Computed values

1. tetragonal La₂Ni₄PdGa₃ intermetallic (P4̄m2): DFT (r2SCAN) volume 17.3 A^3/atom
2. monoclinic BTO (C2/m): DFT (r2SCAN) volume 16.4 A^3/atom; vs experiment: BaTiO3 (R3m): volume = 12.83 Å³/atom (diffraction)
3. tetragonal La₈Bi₅As (lanthanum bismuth arsenide) (I4̄): r2SCAN+rVV10 volume 33.1 A^3/atom
4. NbCuAuZn (P4mm): DFT (r2SCAN) volume 15.0 A^3/atom
5. orthorhombic sodium orthostannate (Cmcm): DFT (r2SCAN) volume 14.9 A^3/atom; vs experiment: Na4SnO4 (P-1): volume = 15.05 Å³/atom (293 K, diffraction)
6. Cu2Au5Ga2 (C2/m): DFT (r2SCAN) volume 16.3 A^3/atom
7. Ba8In3Ga2 (Cmmm): DFT (r2SCAN) volume 44.7 A^3/atom
8. orthorhombic Y₂Co₂Ga intermetallic (Cmmm): DFT (r2SCAN) volume 19.6 A^3/atom
9. MgAgAu2 (Pmmn): DFT (r2SCAN) volume 17.3 A^3/atom
10. orthorhombic NbNi₂Pd₃ intermetallic (Cmmm): DFT (r2SCAN) volume 13.8 A^3/atom
11. orthorhombic La₅Co₂Ag₂ intermetallic (Cmce): DFT (r2SCAN) volume 26.6 A^3/atom
12. Y2MgPt4Ga3 (P-4m2): DFT (r2SCAN) volume 18.5 A^3/atom
13. NaPuCl6 (Fm-3m): r2SCAN+U volume 37.7 A^3/atom
14. monoclinic CaPd₃Bi₂ intermetallic (C2/m): DFT (r2SCAN) volume 21.9 A^3/atom
15. monoclinic Ba₃In₇Ga₄ intermetallic (C2/m): DFT (r2SCAN) volume 27.4 A^3/atom
16. monoclinic V₂Se (vanadium selenide) (C2/m): DFT (r2SCAN) volume 15.9 A^3/atom
17. hexagonal CaGdAgF₆ (calcium gadolinium silver fluoride) (P6̄): DFT (r2SCAN) volume 12.9 A^3/atom
18. Ta3Mo (Immm): DFT (r2SCAN) volume 17.4 A^3/atom
19. Ac4PdO7 (C2/m): DFT (r2SCAN) volume 17.0 A^3/atom
20. trigonal RbPuSnBr₆ (rubidium plutonium tin bromide) (P312): r2SCAN+U volume 41.1 A^3/atom
21. orthorhombic Y₃RhZn₂ intermetallic (Cmmm): DFT (r2SCAN) volume 21.6 A^3/atom
22. orthorhombic AgZnF₃ (silver zinc fluoride) (Cmcm): DFT (r2SCAN) volume 13.2 A^3/atom; vs experiment: AgZnF3 (Pm-3m): volume = 11.77 Å³/atom (diffraction)
23. rhombohedral YMgNi₁₇ intermetallic (R3m): DFT (r2SCAN) volume 12.0 A^3/atom
24. monoclinic SbF₄ (P2₁/c): r2SCAN+rVV10 volume 15.1 A^3/atom; vs experiment: volume = 15.59 Å³/atom (diffraction)